- NbW intermetallic (Cmmm), at 6 GPa: revPBE calculated band gap 0.00 eV
- hafnium zirconium titanium oxide (Hf2ZrTiO8) (P-42m): HSE03 calculated band gap 4.91 eV
- TiPtS2Se2 (P2/m): rev-vdW-DF2 (remark: doubtful: the gap is so narrow that the bands may be crossed or inverted) calculated band gap 0.08 eV
- geikielite (magnesium titanate): GGA-PBE calculated band gap 3.54 eV [observed: band gap 3.7 eV (298 K)]
- GeSb2S2Te2 (R3m), +3% biaxial strain in the (0001) plane: HSE06 calculated band gap 0.74 eV
- barium hafnium zirconium oxide (Ba2HfZrO6) (P4/mmm), +4.5% uniaxial strain along [100], other dimensions held: HSE06@PBE calculated band gap 4.83 eV
- zinc germanium nitride (R-3m), +1% biaxial strain in the (10-10) plane: r²SCAN calculated band gap 1.09 eV [observed: unstrained ZnGeN2 (Pna21): band gap 3.2 eV (powder, diffuse reflectance at room temperature)]
- WMoSSe3 (P3m1), -1% uniaxial strain along [11-20]: GW (G0W0 from LDA) (remark: doubtful) calculated band gap 1.08 eV
- lanthanum yttrium aluminum oxide (LaYAl2O6) (I-42m), -3% biaxial strain in the (001) plane: HSE06@PBE calculated band gap 5.12 eV
- aluminum nitride, +2.4% biaxial strain in the (11-20) plane, other dimensions held: GGA-PBEsol calculated band gap 3.76 eV [observed: unstrained AlN (hexagonal, P63mc): band gap 6.28 eV (0 K)]
- HfTiN (Cmmm), +1.5% biaxial strain in the (001) plane: rVV10 calculated band gap 0.00 eV
- hexagonal cadmium selenide, +1.6% biaxial strain in the (11-20) plane, other dimensions held: HSE06@PBE calculated band gap 1.30 eV [observed: unstrained CdSe (hexagonal, P63mc): band gap 1.7 eV]
- Hf2SiN4 (I-42d): HSE06@PBE calculated band gap 2.73 eV
- double perovskite Ba2MgWO6 (Fm-3m), -1.5% uniaxial strain along [001]: PBE0@PBE calculated band gap 5.24 eV
- PdCoOTe (R3m), on the lattice of PdCoOSe: GGA-PBE calculated band gap 0.00 eV
- NbW3S4Se4 (Pm): LDA calculated band gap 0.00 eV
- cesium selenide, 2D form: LDA calculated band gap 1.18 eV
- ZrHfSe2Te2, sheet, on the lattice of ZrTiSe2Te2: HSE06 calculated band gap 0.00 eV
- cuprite (cuprous oxide), +1.6% biaxial strain in the (001) plane: GGA-PBEsol calculated band gap 0.45 eV [observed: unstrained Cu2O (cuprite, Pn-3m): band gap 2.17 eV]
- LuCuSn intermetallic (P63mc), +1.6% biaxial strain in the (10-10) plane, other dimensions held: SCAN calculated band gap 0.00 eV
- barium calcium titanium oxide (BaCaTi2O6) (P4mm), -1.5% biaxial strain in the (001) plane: MS2 calculated band gap 2.05 eV
- aluminum phosphate (I-4): GGA-PBE calculated band gap 5.67 eV [observed: AlPO4 (phase not stated): optical gap 8.1 eV]
- Te3O4 (Pmmm): PBE+D3(BJ) (remark: doubtful: the gap is so narrow that the bands may be crossed or inverted) calculated band gap 0.04 eV
- SnGeO2 (P4/nmm): HSE06@PBE calculated band gap 0.94 eV
- LiNi3Cu3Sn (Amm2): r²SCAN calculated band gap 0.00 eV
- B-niobium pentoxide, +1.6% uniaxial strain along [010]: r²SCAN calculated band gap 3.07 eV [observed: unstrained Nb2O5 (phase not stated): band gap 3.49 eV (approximate)]
- ordered AlP0.5As0.5 (R3m), +2.4% biaxial strain in the (0001) plane, other dimensions held: HSE06@PBE calculated band gap 2.14 eV
- Pb6OTe5 (C2/m): GGA-PBE calculated band gap 0.62 eV
- Mg2HfSiO6 (R3), +2.4% uniaxial strain along [0001]: GGA-PBEsol calculated band gap 4.68 eV
- gallium lutetium oxide (GaLuO3) (Imm2): GGA-PBEsol (remark: doubtful) calculated band gap 3.33 eV
- ordered HgS0.5Se0.5 (P3m1), +2% uniaxial strain along [0001], other dimensions held: PBE0 calculated band gap 0.51 eV
- calcium lead titanium oxide (CaPbTi2O6) (Pmm2), -1.5% uniaxial strain along [010]: GGA-PBEsol calculated band gap 2.36 eV